ScInN$_2$ (11-20) surface (R-3m, #166), 9.9 Å thin film by PBE -> specific surface energy 1.9 J m-2
BaSrS$_3$ (I4$_1$md, #109) by rSCAN (remark: doubtful: it includes the strain energy of another functional's geometry) -> mixing energy relative to Ba$_2$S$_3$ and Sr$_2$S$_3$ in the I41md structure 24.66 meV per atom
rock-salt AlN by r²SCAN+D3(BJ) -> V/N 8 Å^3/atom [expt.: AlN (P63mc): volume = 10.43 Å³/atom (diffraction)]
RhPtO$_4$ (Cmmm, #65) by PBE -> lattice parameter a 6.422 angstrom, cell parameter along the b axis 6.472 angstrom, lattice constant c 3.160 angstrom, crystallographic density D$_x$ 9.154 g/cm³, mean distance to the closest neighbouring atom 1.987 angstrom, shortest interatomic distance 1.986 angstrom